compound & symmetry & system & theory & result & measured \\
\hline
IrNiAg$_{3}$Pt$_{2}$ & Cm & - & HSE12 & calculated band gap 0.00 eV & - \\
La$_{4}$Ti$_{3}$O$_{12}$ & R$\bar{3}$ & under biaxial strain of -2% in the (11$\bar{2}$0) plane & PBEsol & calculated smallest direct gap 2.780 eV & unstrained La4Ti3O12 (R-3): band gap 3.95 eV (powder, diffuse reflectance onset) \\
CaPt$_{6}$B$_{2}$ & P6/mmm & - & rMS-RPBEl & volume 16.2 Å³ per atom & - \\
HfNb$_{3}$O$_{8}$ & R$\bar{3}$m & (0001) biaxial strain, ε$_{∥}$ = +2%, ε$_{⊥}$ = 0 & HSE06 & calculated band gap 0.00 eV & - \\